PBE+D3(BJ) run on Li2As3 (space group C2/m) finished: cell volume per atom = 21.3 A^3/atom
r2SCAN+rVV10 run on WMoS2Se2 (space group P3m1) finished: calculated band gap Eg = 0.82 eV; vs observed: WMoS2Se2 (alloy, P63/mmc): optical gap 1.74 eV (nanostructure, UV-Vis absorbance)
rev-vdW-DF2 run on WMoP2I2 (space group Pmc21), -1% uniaxial strain along [001] finished: cell volume per atom = 22.1 A^3/atom
MACE-MPA-0 (machine-learned potential) run on ordered Ge₀.₂₅Si₀.₇₅O₂ (space group #149), P312 ordering, 50% unlike pairs finished: formation energy = -2.67 eV atom⁻¹
r2SCAN+D3(BJ) run on TaMo2ReS8 (space group Pmm2), -0.5% biaxial strain in the (010) plane finished: calculated band gap Eg = 0.00 eV
LDA run on Ga₇P₆As (space group #44), -1% [100] uniaxial strain finished: calculated band gap Eg = 1.22 eV
PBE run on MgAgP (space group Pnma), +1.5% biaxial strain in the (001) plane finished: lowest zone-center optical phonon frequency (negative if imaginary) = -27.97 cm⁻¹
PBEsol run on MgZnSeTe (space group Pmm2), +1.5% biaxial strain in the (001) plane finished: electron effective mass m* = 0.13 m_e
PBEsol run on SnZn₂Se₃ (space group #71) finished: density of states N(E) averaged over approximately EF ± 0.2 eV = 0.231 states/eV per atom
PBEsol run on ordered Ge₂.₅Si₀.₅N₄ (space group #6), +1% [010] uniaxial strain finished: first-shell N bond distance (max.) = 1.873 Å, average strain perpendicular to the loading direction = -0.205 %
PET-OMat-S (machine-learned potential) run on Ni₅Ge₂Al₃ (space group #123) finished: cell volume per atom = 12.4 A^3/atom
r2SCAN run on SbFeO₃ (space group #161), magnetic ordering: ferromagnetic finished: magnetic moment per atom = 0.92 μ_B/atom
PBE run on Mn₂Ir₂SnSi (space group #31) finished: a = 4.064 Å, b = 6.157 Å, c = 7.582 Å, volumetric mass density = 11.22 g/cc, mean nearest-neighbour distance = 2.520 Å, distance from tin to the closest atom in its first coordination shell = 2.588 Å
r2SCAN+rVV10 run on GaB₅N₃P₃ (space group #156) finished: calculated band gap Eg = 0.00 eV
LDA run on calcium nitride bromide (space group #166), (0001) biaxial strain, ε = +1.5% finished: ΔE vs. the undeformed cell = 4.185 meV atom⁻¹, average in-plane stress (σxx + σyy)/2 (tensile > 0) = 2.271 GPa
LDA run on ScGaAlN₃ (space group #156) finished: electron effective mass m* = 0.46 m_e